Computed values

| Crystal | Symmetry | measured | Functional | Result |
|---|---|---|---|---|
| C2SF6 | P21/m | - | HSE06 | calculated minimum direct energy gap 6.54 eV |
| BaSrO2 | R-3m | - | HSE06 | calculated minimum direct energy gap 3.98 eV |
| InAlB2O6 | R-3 | - | HSE06 | calculated minimum direct energy gap 6.06 eV |
| Sn4AuK3 | Pmmn | - | HSE06 | calculated minimum direct energy gap 0.95 eV; calculated SOC-corrected band gap 0.81 eV |
| YBO3 | Pnma | - | HSE06 | calculated minimum direct energy gap 6.56 eV; calculated SOC-corrected band gap 6.54 eV; density ρ 4.59 g/cm³; decomposition energy (negative if stable) 83 meV per atom |
| YCrB2O6 | R-3 | - | HSE06 | calculated minimum direct energy gap 5.16 eV; calculated SOC-corrected band gap 5.16 eV |
| Na2O | Fm-3m | density = 2.39 g/cm³ (298 K) | r²SCANh | calculated minimum direct energy gap 3.41 eV; density ρ 2.50 g/cm³; decomposition energy (negative if stable) -385 meV per atom |
| Cd3In2Se6 | R3 | - | HSE06 | calculated minimum direct energy gap 1.68 eV; calculated SOC-corrected band gap 1.55 eV |
| chalcopyrite AlLiTe2 | - | - | HSEsol | calculated minimum direct energy gap 2.96 eV; density ρ 4.11 g/cm³; decomposition energy (negative if stable) -55 meV per atom |
| VNaO2 | R-3m | - | r2SCAN | calculated minimum direct energy gap 0.72 eV |
| SnSr2O4 | Cmce | optical gap = 4.6 eV (roughly, at an unstated temperature, by optical absorption) | HSE06 | calculated minimum direct energy gap 4.72 eV |
| erniggliite (SnTl2As2S6) | - | optical gap = 1.68 eV (at an unstated temperature, by diffuse reflectance) | HSE06 | calculated minimum direct energy gap 1.80 eV |